Simulation summary

According to PET-MAD-S 1.6 (machine-learned potential), HfGeSi4N8 (space group #160) has a shear modulus (VRH average) of 189.6 GPa, a VRH Young's modulus of 456.2 GPa, an elastic stiffness coefficient c11 of 538.4 GPa, an elastic stiffness coefficient c12 of 136.1 GPa, an elastic stiffness coefficient c13 of 106.4 GPa and an elastic stiffness coefficient c33 of 532.4 GPa.
At the DFT-LDA level, a free-standing 2D crystal of GeSb2S4 (lattice fixed to that of GeSb2Se4) (remark: doubtful) shows a work function of 6.3 eV.
At the r²SCAN level, fcc niobium (remark: doubtful: it includes the strain energy of another functional's geometry) shows an E − E(P6/mmm) of 140.6 meV per atom.
At the GGA-PBEsol level, a sheet of InBr shows an IP of 5.0 eV.
According to PBE+rVV10L, Cd5ZnO6 (space group #187) (remark: doubtful) has a density of states within about 0.4 eV of the Fermi energy of 0.046 states/eV per atom.
According to r²SCAN, SnV2CGe2 (space group #119) (lattice fixed to that of SnSi2CGe2) has a density of states within about 0.2 eV of the Fermi energy of 0.759 states/eV per atom.
At the GGA-PBE level, HfZrRe2Si2 (space group #38) shows a V/N of 16 A^3/atom.
At the revPBE level, Pb3HfTi2O9 (space group #65) shows a ΔHf of -2.3 eV per atom.
At the SevenNet-l3i5 (machine-learned potential) level, TiF2 (titanium difluoride) (space group #225) shows a V/N of 12 A^3/atom. Experimentally, TiF2 (Fm-3m) has a volume of 11.42 Å³/atom (diffraction).
According to GGA-PBEsol, crednerite CuMnO2 ([001]–[010] shear strain: +1.8%) (remark: not the ground state) has an average nearest-neighbor distance of 1.848 Å, a smallest first-neighbour distance of oxygen of 1.822 Å and a longest O bond length in the first coordination shell of 1.934 Å.
According to GGA-PBEsol, Pt2Pb7Sn (space group Cm) (+1% biaxial strain in the (001) plane, other dimensions held) has an average nearest-neighbor distance of 2.875 Å, a smallest first-neighbour distance of platinum of 2.755 Å and a longest Pt bond length in the first coordination shell of 2.964 Å.
At the GGA-PBE level, Re2N3F3 (space group C2) (remark: doubtful) shows a density of states within about 0.2 eV of the Fermi energy of 0.125 states/eV per atom.
According to r²SCAN, SrAgSH (space group #129) has a V/N of 19 A^3/atom.
At the GGA-PBE level, Ga5AlN6 (space group P3m1) shows a mh* (harmonic average over directions) of 0.485 m_0.
At the DFT-LDA level, Zr6CN3 (space group #146) (ε = +2.25% along [0001], all other strain components zero) shows a density of states within about 0.2 eV of the Fermi energy of 0.636 states/eV per atom.
At the PET-OMat-S+D3(BJ) (machine-learned potential) level, Be2BiI (space group #156) shows a V/N of 25 A^3/atom.
According to r2SCAN+SOC, Pb2SnTiO6 (space group Fm-3m) (-1.5% biaxial strain in the (001) plane) has a mh* (harmonic average over directions) of 0.506 m_0, an E_strain of 6.175 meV per atom and a direction-averaged in-plane stress σip (positive for tension) of -5.285 GPa.
At the GGA-PBE level, a free-standing 2D crystal of Mo2SeS3 (uniaxially strained by +2.4% along a shortest lattice vector, transverse dimensions unchanged) (remark: doubtful) shows a CBM depth below vacuum of 4.2 eV.
At the GGA-PBE level, SrIn2SbP (space group #186) (+1% strain applied along the [0001] axis) shows an E_strain of 0.598 meV per atom and a uniaxial stress (tension positive) of 0.629 GPa.
According to HSE06@PBE, B2NP (space group P-4m2) (Pm order with 67% unlike pairs) has a calculated electronic band gap of 1.3 eV.
According to GGA-PBEsol, rocksalt zinc oxide (under biaxial strain of -3% in the (110) plane) has a V/N of 9 A^3/atom. Experimentally, unstrained ZnO (P63mc) has a volume of 11.90 Å³/atom (298 K, diffraction).
At the DFT-LDA level, Li3As (lithium arsenide) (space group #225) shows a shear modulus (VRH average) of 39.66 GPa, a VRH Young's modulus of 92.94 GPa, an elastic stiffness coefficient c11 of 71.43 GPa, an elastic stiffness coefficient c12 of 35.06 GPa and an elastic stiffness coefficient c44 of 66.37 GPa.
At the rigid-ion Morse (force field) level, Mg4GeSiO8 (space group #156) shows a V/N of 11 A^3/atom.
At the DFT-LDA level, AlPO4 (space group I-4) shows a shear modulus (VRH average) of 20.38 GPa, a VRH Young's modulus of 45.57 GPa, an elastic stiffness coefficient c11 of 58.95 GPa, an elastic stiffness coefficient c12 of -22.66 GPa and an elastic stiffness coefficient c13 of 15.49 GPa. Experiment gives AlPO4 (berlinite, P3121) a shear modulus of 33 GPa (single crystal, 298 K, isotropic average).